Computed values

With DFT-PBE, we obtain for monoclinic ordered Ga<sub>0.2</sub>Al<sub>0.8</sub>As (space group No. 8) a harmonic average of the effective mass of holes over crystal directions of 0.211 m₀.
Calculations on the (10-11) surface plane of hexagonal Rb<sub>2</sub>CO<sub>3</sub> (space group No. 193) (6.1 Å slab) with revPBE yield an E<sub>vac</sub> − E<sub>CBM</sub> of 0.9 eV.
Measurements on TiB (Pnma) find a volume of 10.67 Å³/atom (diffraction). With PET-OMAD-S (machine-learned potential), we obtain for FeB-type TiB a volume of 10 Å³ per atom.
Calculations on the (010) surface plane of orthorhombic Sr<sub>2</sub>HfO<sub>4</sub> (space group No. 55) (15.5 Å slab) with DFT-PBE yield a mean nearest-neighbour (NN) spacing of 2.204 angstrom, a z<sub>max</sub> − z<sub>min</sub> of the slab's atomic positions of 14.00 angstrom and a smallest interatomic separation of 2.054 angstrom.
With DFT-r2SCAN, we obtain for a tellurium dopant on an arsenic site (Te<sub>As</sub>) (8-fold site) in tetragonal RbZn<sub>4</sub>As<sub>3</sub> (space group No. 123) (on 1 of 12 sublattice sites) a lattice parameter a of 4.241 angstrom, a cell parameter along the c axis of 10.31 angstrom, a doped-site bond distance d<sub>avg</sub>, averaged over the 8 nearest neighbours of 2.867 angstrom and a volume change per atom of 3.237 %.
Calculations on a phosphorus dopant on a sulfur site (P<sub>S</sub>) (site 2 of 4) in orthorhombic ordered W<sub>0.75</sub>Mo<sub>0.25</sub>S<sub>2</sub> (space group No. 25) (on 1 of 16 sublattice sites) with r2SCAN+rVV10 (remark: doubtful: it includes the strain energy of another functional's geometry) yield a ΔE<sub>sub</sub> of 2.0 eV.
Experiment gives bulk SiO2 (P42/mnm) an optical gap of 8.75 eV (single crystal, 290 K, optical absorption threshold). With AM05, we obtain for the (100) surface plane of stishovite (SiO<sub>2</sub>) (space group No. 136) (6.3 Å slab) a calculated band gap of 4.5 eV.
Calculations on the (100) surface plane of monoclinic CaCdF<sub>4</sub> (space group No. 12) (6.2 Å slab) with DFT-PBEsol yield a calculated minimum direct band gap of 4.398 eV.